Computed values

Compound  Space group  observed  Method  Remark  Result
orthorhombic YAgSeS  No. 35  -  r2SCAN meta-GGA  -  ω_max 313 cm⁻¹; highest LO phonon frequency at Γ 306 cm⁻¹; average phonon frequency 141 cm⁻¹; Debye temperature from the mean phonon frequency 271 K; largest frequency gap in the phonon band structure 0 cm⁻¹; ZPE 26.2 meV per atom
rhombohedral MgZrN₂  No. 166  -  r2SCAN meta-GGA  -  ω_max 676 cm⁻¹; highest LO phonon frequency at Γ 676 cm⁻¹; average phonon frequency 367 cm⁻¹; Debye temperature from the mean phonon frequency 703 K; largest frequency gap in the phonon band structure 0 cm⁻¹; ZPE 68.2 meV per atom
monoclinic HfVO₄  No. 12  -  r2SCAN+U  -  ω_max 1008 cm⁻¹; highest LO phonon frequency at Γ 1008 cm⁻¹; average phonon frequency 380 cm⁻¹; Debye temperature from the mean phonon frequency 728 K; largest frequency gap in the phonon band structure 86 cm⁻¹; ZPE 70.6 meV per atom
monoclinic CrTi₂S₆  No. 12  -  r2SCAN+rVV10  -  ω_max 382 cm⁻¹; average phonon frequency 237 cm⁻¹; Debye temperature from the mean phonon frequency 455 K; largest frequency gap in the phonon band structure 0 cm⁻¹; ZPE 44.1 meV per atom; specific heat capacity at constant volume cV (T = 298 K) 0.586 J/(g K)
orthorhombic MgNi₂O₃(O₂)  No. 63  -  r2SCAN+U  has imaginary modes; may be too low, without LO-TO splitting  ω_max 1136 cm⁻¹
monoclinic Ag₂HgSnTeSe₃  No. 8  -  r2SCAN+rVV10  may be too low, without LO-TO splitting  ω_max 233 cm⁻¹
SnTe  R3m  -  r2SCAN+rVV10  may be too low, without LO-TO splitting  ω_max 133 cm⁻¹
orthorhombic anhydrous magnesium sulfate  No. 62  -  r2SCAN meta-GGA  -  ω_max 1312 cm⁻¹; highest LO phonon frequency at Γ 1312 cm⁻¹; average phonon frequency 522 cm⁻¹; Debye temperature from the mean phonon frequency 1001 K; largest frequency gap in the phonon band structure 289 cm⁻¹; ZPE 97.0 meV per atom
monoclinic Ba₂SrF₈  No. 12  -  r2SCAN meta-GGA  -  ω_max 382 cm⁻¹; highest LO phonon frequency at Γ 377 cm⁻¹; average phonon frequency 188 cm⁻¹; Debye temperature from the mean phonon frequency 361 K; largest frequency gap in the phonon band structure 45 cm⁻¹; ZPE 35.0 meV per atom
NiMn2O8  P-3  -  r2SCAN+U+rVV10  -  ω_max 1064 cm⁻¹; highest LO phonon frequency at Γ 1063 cm⁻¹; average phonon frequency 431 cm⁻¹; Debye temperature from the mean phonon frequency 827 K; largest frequency gap in the phonon band structure 441 cm⁻¹; ZPE 80.2 meV per atom
tetragonal MgGaAlO₄  No. 91  -  r2SCAN meta-GGA  -  ω_max 808 cm⁻¹; highest LO phonon frequency at Γ 808 cm⁻¹; average phonon frequency 443 cm⁻¹; Debye temperature from the mean phonon frequency 850 K; largest frequency gap in the phonon band structure 0 cm⁻¹; ZPE 82.4 meV per atom
cubic MnInCr₄S₈  No. 216  -  r2SCAN meta-GGA  -  ω_max 377 cm⁻¹; average phonon frequency 231 cm⁻¹; Debye temperature from the mean phonon frequency 443 K; largest frequency gap in the phonon band structure 15 cm⁻¹; ZPE 43.0 meV per atom; specific heat capacity at constant volume cV (T = 298 K) 0.491 J/(g K)
β-HfNBr  R-3m  -  r2SCAN+rVV10  -  ω_max 722 cm⁻¹; highest LO phonon frequency at Γ 665 cm⁻¹; average phonon frequency 285 cm⁻¹; Debye temperature from the mean phonon frequency 548 K; largest frequency gap in the phonon band structure 206 cm⁻¹; ZPE 53.1 meV per atom
monoclinic nickel(II) pyrovanadate  No. 14  -  r2SCAN+U  -  ω_max 995 cm⁻¹; highest LO phonon frequency at Γ 995 cm⁻¹; average phonon frequency 403 cm⁻¹; Debye temperature from the mean phonon frequency 773 K; largest frequency gap in the phonon band structure 102 cm⁻¹; ZPE 75.0 meV per atom
rhombohedral Ba₄PdO₆  No. 167  -  r2SCAN meta-GGA  -  ω_max 509 cm⁻¹; highest LO phonon frequency at Γ 509 cm⁻¹; average phonon frequency 244 cm⁻¹; Debye temperature from the mean phonon frequency 468 K; largest frequency gap in the phonon band structure 8 cm⁻¹; ZPE 45.4 meV per atom
trigonal CaBe₂As₂  No. 164  -  r2SCAN meta-GGA  -  ω_max 509 cm⁻¹; highest LO phonon frequency at Γ 501 cm⁻¹; average phonon frequency 264 cm⁻¹; Debye temperature from the mean phonon frequency 506 K; largest frequency gap in the phonon band structure 77 cm⁻¹; ZPE 49.1 meV per atom
vacancy-ordered double perovskite cesium hexachlorotechnetate(IV)  No. 225  -  r2SCAN+rVV10  -  ω_max 344 cm⁻¹; highest LO phonon frequency at Γ 341 cm⁻¹; average phonon frequency 151 cm⁻¹; Debye temperature from the mean phonon frequency 290 K; largest frequency gap in the phonon band structure 84 cm⁻¹; ZPE 28.1 meV per atom
NaFe(SeO4)2  C2/m  -  r2SCAN+U  -  ω_max 991 cm⁻¹; highest LO phonon frequency at Γ 991 cm⁻¹; average phonon frequency 388 cm⁻¹; Debye temperature from the mean phonon frequency 744 K; largest frequency gap in the phonon band structure 247 cm⁻¹; ZPE 72.1 meV per atom
orthorhombic dicalcium germanate  No. 62  -  r2SCAN meta-GGA  -  ω_max 810 cm⁻¹; highest LO phonon frequency at Γ 810 cm⁻¹; average phonon frequency 355 cm⁻¹; Debye temperature from the mean phonon frequency 682 K; largest frequency gap in the phonon band structure 148 cm⁻¹; ZPE 66.1 meV per atom
UB2O6  C2/c  -  r2SCAN+rVV10  -  ω_max 1574 cm⁻¹; highest LO phonon frequency at Γ 1574 cm⁻¹; average phonon frequency 553 cm⁻¹; Debye temperature from the mean phonon frequency 1062 K; largest frequency gap in the phonon band structure 137 cm⁻¹; ZPE 102.9 meV per atom
triclinic ZnCrSiO₅  No. 2  -  r2SCAN+U  has imaginary modes; may be too low, without LO-TO splitting  ω_max 1022 cm⁻¹
trigonal GST-124  -  Debye temperature 164 K (trigonal layered septuple-layer structure with Ge/Sb site disorder, single crystal, calorimetric, low-temperature heat capacity fit)  r2SCAN+rVV10  -  ω_max 174 cm⁻¹; average phonon frequency 90 cm⁻¹; Debye temperature from the mean phonon frequency 173 K; largest frequency gap in the phonon band structure 0 cm⁻¹; ZPE 16.8 meV per atom; specific heat capacity at constant volume cV (T = 298 K) 0.208 J/(g K)
monoclinic CuMoO₃F₂  No. 11  -  r2SCAN meta-GGA  -  ω_max 1023 cm⁻¹; highest LO phonon frequency at Γ 1023 cm⁻¹; average phonon frequency 353 cm⁻¹; Debye temperature from the mean phonon frequency 676 K; largest frequency gap in the phonon band structure 29 cm⁻¹; ZPE 65.6 meV per atom
monoclinic Sr₂PtRuO₆  No. 12  -  r2SCAN meta-GGA  may be too low, without LO-TO splitting  ω_max 729 cm⁻¹